Calculated properties

| compound | space group | system | experiment | method | result |
|---|---|---|---|---|---|
| ZrIn3 | I4/mmm | +2.4% biaxial strain in the (001) plane, other dimensions held | - | HSEsol | electronic density of states near the Fermi level (within about 0.2 eV) 0.327 states/eV per atom; Fermi-surface average of v_F 7.176 10⁵ m/s; strain energy E_s 17.08 meV atom⁻¹; mean in-plane normal stress in the tension-positive convention 5.055 GPa |
| Hg2SnGeAsP3 | P1 | - | - | DFT-PBEsol | ΔH_f 0.0 eV atom⁻¹ |
| β-ErH2 | Fm-3m | - | volume = 11.20 Å³/atom (diffraction) | DFT-PBEsol | V/N 11 Å^3/atom |
| Ag2CdSnSe2S2 | Pm | - | - | DFT-r2SCAN | average distance from S to its 4 nearest neighbors 2.529 Å; average distance from Se to its 4 nearest neighbors 2.644 Å |
| SrMgIn4Pd2 intermetallic | Immm, #71 | - | - | DFT-r2SCAN | V/N 23 Å^3/atom |
| La2YCd3 intermetallic | P-3m1, #164 | - | - | PET-MAD-S 1.6 (machine-learned potential) | S-wave velocity of the polycrystalline material 1.591 km/s; θ_D from the mean sound velocity 173.9 K |
| As1 B1 Si2 | I-42d, #122 | -0.75% (001) biaxial strain | - | DFT-r2SCAN | strain energy E_s 1.346 meV atom⁻¹; mean in-plane normal stress in the tension-positive convention -1.804 GPa |
| Be3 Cd1 Se2 Te2 | Fmm2, #42 | - | - | SG4 | static ε_r 10 |